First-principles data

1. CoPtPdNi (Pmmm, orthorhombic): GGA-PBEsol volume 12.8 Å3/atom
2. VCr3B3C (Amm2), -1.6% biaxial strain in the (001) plane: MACE-MPA-0 (machine-learned potential) volume 8.0 Å3/atom
3. YAl₂ (Fd3̄m, cubic), biaxial ε∥ = -1%, (001) plane: GGA-PBE volume 20.0 Å3/atom
4. 4H-ZnS (P63mc), started as P63mc (form 2): PET-OMat-S+D3(BJ) (machine-learned potential) volume 19.5 Å3/atom; vs measured: volume = 19.81 Å³/atom (4-layer polytype, diffraction)
5. cadmoselite (CdSe), biaxial ε∥ = -1.2%, (0001) plane: PBE+D3(BJ) volume 28.0 Å3/atom; vs measured: unstrained CdSe (P63mc): volume = 28.05 Å³/atom (diffraction)
6. SrTaNb₂O₆ (Amm2, orthorhombic), biaxial ε∥ = -2%, (100) plane: PET-MAD-S 1.6 (machine-learned potential) volume 12.3 Å3/atom
7. CuSbS₂ (R3m, rhombohedral), under 4 GPa: r²SCAN volume 20.4 Å3/atom; vs measured: CuSbS2 (Pnma) at ambient pressure: volume = 20.69 Å³/atom (diffraction)
8. ordered W₀.₆Mo₀.₄ (I4/mmm, tetragonal): EAM (force field) volume 15.8 Å3/atom
9. NaNCO (R3m): DFT-LDA volume 12.9 Å3/atom; vs measured: volume = 13.93 Å³/atom (diffraction)
10. Au₃CuSn₄ (C2/m, monoclinic), biaxial ε∥ = -2%, (001) plane: SevenNet-0 (machine-learned potential) volume 22.5 Å3/atom
11. LaLuO3 (P3m1), -2.4% biaxial strain in the (0001) plane: SCAN volume 14.0 Å3/atom
12. L10 MnIr: GGA-PBE volume 13.3 Å3/atom; vs measured: volume = 13.53 Å³/atom (diffraction)
13. MgZn₂O₃ (P3m1, trigonal), P3m1 site ordering, fraction of unlike pairs = 33%: rigid-ion Morse (force field) volume 11.8 Å3/atom
14. ordered Sr₀.₅Ca₀.₅Mg₂ (P6₃mc, hexagonal), biaxial ε∥ = -4.5%, (0001) plane: PET-OMat-S (machine-learned potential) volume 27.7 Å3/atom
15. ordered InSe₀.₅S₀.₅ (P3̄m1, trigonal), biaxial ε∥ = +0.5%, (0001) plane: PBE+D3(BJ) volume 27.8 Å3/atom
16. PdCu₂AuSn₂ (I4mm, tetragonal): DFT-LDA volume 16.5 Å3/atom
17. Co₂Fe₃ (R3̄m, rhombohedral): EAM (force field) volume 11.4 Å3/atom
18. BaAl₂HfO₆ (R3, rhombohedral): PET-OMat-S (machine-learned potential) volume 11.5 Å3/atom
19. C14 TiCr₂: GGA-PBE volume 13.4 Å3/atom; vs measured: volume = 14.05 Å³/atom (diffraction)
20. ordered PbSe₀.₄Te₀.₆ (C2/m, monoclinic), biaxial ε∥ = -1%, (001) plane: GFN1-xTB (tight binding) volume 28.0 Å3/atom
21. Al₃B₅N₈ (Pm, monoclinic), under 1 GPa: PBE+D3(BJ) volume 9.5 Å3/atom
22. cubic BaTiO₃, -0.8% uniaxial deformation along [110]: rigid-ion Morse (force field) volume 12.8 Å3/atom; vs measured: unstrained BaTiO3 (Pm-3m): volume = 13.61 Å³/atom (diffraction)
23. half-Heusler LaPtBi (F-43m): LAK volume 29.4 Å3/atom
24. SnGa₄Se₇ (Pc, monoclinic), -1% uniaxial deformation along [001]: r²SCAN volume 26.9 Å3/atom; vs measured: unstrained SnGa4Se7 (Pc): volume = 26.25 Å³/atom (293 K, diffraction)
25. ordered GaP₀.₅As₀.₅ (Cmm2, orthorhombic): PET-MAD-S 1.6+D3(BJ) (machine-learned potential) volume 21.1 Å3/atom
26. Zr₇P₄O₈ (P1̄, triclinic): SevenNet-l3i5 (machine-learned potential) volume 16.3 Å3/atom
27. TiFeO₃ (R3c, rhombohedral): PET-OMat-S (machine-learned potential) volume 10.9 Å3/atom; vs measured: TiFeO3 (R-3): volume = 10.53 Å³/atom (diffraction)
28. ordered TiSn₀.₅Si₀.₅O₄ (Pmmm, orthorhombic), under 8 GPa: r²SCAN volume 10.0 Å3/atom
29. Sr₂OF₂ (Cmmm, orthorhombic): GGA-PBEsol volume 16.7 Å3/atom
30. 4H hexagonal Ag: GGA-PBEsol volume 16.7 Å3/atom; vs measured: volume = 18.04 Å³/atom (diffraction)
31. LuYIn₄Ga₂ (Pmm2, orthorhombic), biaxial ε∥ = +2%, (001) plane: vdW-DF-C09 volume 22.6 Å3/atom
32. ordered In₀.₅Ga₀.₅Sb (P3m1, trigonal), biaxial ε∥ = -1%, (0001) plane: PW91 volume 32.4 Å3/atom